Computed values

Experimentally, ZrP2 (Pnma) has a volume of 16.69 Å³/atom (diffraction). Within PBE, zirconium diphosphide (ZrP2) (space group P6/mmm, no. 191) is found to have a cell volume per atom of 16.5 Å³/atom.